Simulation summary

| Formula | Symmetry | System | Functional | Remark | Result | experiment |
|---|---|---|---|---|---|---|
| tetragonal Ag$_2$AlGaSe$_4$ | I$\bar{4}$, No. 82 | - | GGA-PBEsol | - | mean atomic volume 24.2 Å³/atom | - |
| cubic BeCoNiGe | F$\bar{4}$3m, No. 216 | (110) surface plane, film 5.8 angstroms in thickness | MACE-MPA-0 (machine-learned potential) | - | surface energy σ 1.35 J m⁻² | - |
| Bi$_3$SbSe$_3$Te$_3$ | - | sheet | GGA-PBE | - | a-axis lattice constant 4.269 Å; lattice parameter b 7.375 Å; vertical distance between the top and bottom atoms 7.671 Å | - |
| rhombohedral GeSe | R3m, No. 160 | - | rev-vdW-DF2 | - | mean atomic volume 23.0 Å³/atom | GeSe (Pnma): volume = 22.91 Å³/atom (diffraction) |
| GeZrO4 | Cmmm | - | r2SCAN+rVV10 | - | computed direct band gap 1.916 eV | - |
| Pt2Te3 | C2/m | neutral Pt interstitial, 30-atom cell | PBE+D3(BJ) | - | average DOS within approximately ±0.4 eV of the Fermi level 0.344 states/eV per atom | - |
| rhombohedral PbSnSeTe | R3m, No. 160 | (11$\bar{2}$0) surface plane, film 6.6 angstroms in thickness | HSE06@PBE | - | IP 4.69 eV | - |
| tetragonal BaRu$_2$P$_2$ | I4/mmm, No. 139 | - | MACE-MPA-0 (machine-learned potential) | - | mean atomic volume 20.3 Å³/atom | - |
| TiSi | - | (001) film, ~10 Å thick | AM05 | - | average DOS within approximately ±0.2 eV of the Fermi level 0.859 states/eV per atom | - |
| rhombohedral NaLiTaNbO$_6$ | R3, No. 146 | - | MACE-MPA-0 (machine-learned potential) | - | G$_{VRH}$ 36.11 GPa; Hill-averaged Young's modulus 93.26 GPa; second-order elastic constant C$_{11}$ 183.8 GPa; second-order elastic constant C$_{12}$ 85.50 GPa; second-order elastic constant C$_{13}$ 19.66 GPa; second-order elastic constant C$_{33}$ 105.0 GPa | - |
| Bi2Sb2SeSTe4 | Cm | - | r²SCAN | - | mean nearest-neighbour (NN) distance of selenium for a coordination number of 3 3.002 Å; mean nearest-neighbour (NN) distance of sulfur for a coordination number of 3 2.743 Å | - |
| monoclinic TiGeSi | C2/c, No. 15 | (010) surface plane, film 8.4 angstroms in thickness | GGA-PBEsol | - | surface energy σ 1.69 J m⁻² | - |
| orthorhombic AgInS$_2$ | - | (010) surface plane, film 8.2 angstroms in thickness | SCAN | - | IP 6.10 eV | - |
| Ga4TeSeS2 | - | sheet | SevenNet-0 (machine-learned potential) | doubtful: the cell and its end members may not have kept one structure | mixing enthalpy ΔH$_{mix}$ with respect to Ga$_2$SeS and Ga$_2$TeS in the same 2D structure -8.305 meV/atom | - |
| beta-Si3N4 | P63/m | - | LAK | - | computed widest band gap in the vicinity of the Fermi level 5.409 eV; computed energy gap between occupied and unoccupied states 5.409 eV | Si3N4 (amorphous): band gap = 5.0 eV (stoichiometric) |
| orthorhombic Y$_3$As$_2$P | Immm, No. 71 | - | GGA-PBEsol | - | mean atomic volume 23.2 Å³/atom | - |
| rhombohedral Ba$_2$SrTiMoO$_8$ | R3m, No. 160 | - | GGA-PBE | - | effective mass of electrons 3.40 m_e | - |
| tetragonal Ti$_2$PdZn | P4/mmm, No. 123 | (110) surface plane, film 6.8 angstroms in thickness | rev-vdW-DF2 | - | average DOS within approximately ±0.2 eV of the Fermi level 1.599 states/eV per atom | - |
| t-ZrO$_2$ | - | neutral Zr vacancy, cell size N$_{atoms}$ = 24 | r²SCAN | - | net spin magnetic moment per cell 4 μB; largest single-site spin moment (m$_{max}$) 0.650 μB | - |
| hcp Rh | - | - | GGA-PBEsol | - | a-axis lattice constant 2.695 Å; lattice parameter c 4.347 Å; calculated density 12.50 g cm⁻³; average nearest-neighbor distance 2.673 Å; minimum distance between any two atoms 2.673 Å | Rh (fcc, Fm-3m): density = 12.45 g/cm³ |
| HfPtGe2 | Pmn21 | (100) surface, 3.8 Å film | AM05 | doubtful: it includes the strain energy of another functional's geometry | surface energy σ 1.43 J m⁻² | - |
| 3R-GaSe | - | P substitutional on Se (site 1 of 2), biaxial ε$_∥$ = +2% on (0001), doping level 1/14 | PBE+D3(BJ) | - | a-axis lattice constant 3.855 Å; lattice parameter c 22.96 Å; mean dopant–neighbour distance over the 3 closest atoms 2.352 Å; relative change in volume per atom -2.028 % | - |
| rhombohedral SnAl$_2$GeO$_6$ | R3, No. 146 | - | GGA-PBEsol | - | effective mass of electrons 0.70 m_e | - |
| tetragonal Ti$_2$CoAl$_3$ | P4mm, No. 99 | Zn substitutional on Al (next to 8 Al, 1 Co and 4 Ti), x_Zn = 8.33% | GGA-PBEsol | - | a-axis lattice constant 2.855 Å; lattice parameter c 10.57 Å; mean dopant–neighbour distance over the 13 closest atoms 2.818 Å; relative change in volume per atom -0.371 % | - |
| rhombohedral YScO$_3$ | R3c, No. 161 | (11$\bar{2}$0) surface plane, film 5.5 angstroms in thickness | GGA-PBEsol | - | E$_{vac}$ − E$_{CBM}$ 2.52 eV | - |
| trigonal Te | P3$_1$21, No. 152 | (10$\bar{1}$1) surface plane, film 9.5 angstroms in thickness | GGA-PBE | - | average nearest-neighbor distance 2.874 Å; film thickness measured between the outermost atomic centers 6.227 Å; minimum distance between any two atoms 2.850 Å | - |
| rhombohedral WTi$_3$C$_4$ | R$\bar{3}$m, No. 166 | Zr substitutional on Ti (site 2 of 2), 1 out of 12 | PET-OMAD-S (machine-learned potential) | - | substitution energy E$_{sub}$ 0.48 eV | - |
| orthorhombic Y$_2$Sc$_3$N$_5$ | Immm, No. 71 | (010) surface plane, film 7.0 angstroms in thickness | GGA-PBEsol | - | IP 3.32 eV | - |
| D03 Fe$_3$Ni | - | (110) surface plane, film 4.0 angstroms in thickness | EAM (force field) | - | surface energy σ 1.55 J m⁻² | - |
| rhombohedral SnPbGe$_2$ | R3m, No. 160 | (11$\bar{2}$0) surface plane, film 8.9 angstroms in thickness | GGA-PBE | doubtful | average DOS within approximately ±0.2 eV of the Fermi level 0.140 states/eV per atom | - |
| orthorhombic TiCrO$_4$ | Cmmm, No. 65 | (010) surface plane, film 9.7 angstroms in thickness | PET-OMat-S (machine-learned potential) | - | surface energy σ 0.48 J m⁻² | - |
| hexagonal SnGe$_3$ | P6$_3$mc, No. 186 | neutral Sn vacancy, cell size N$_{atoms}$ = 32 | GGA-PBE | - | average DOS within approximately ±0.4 eV of the Fermi level 0.232 states/eV per atom | - |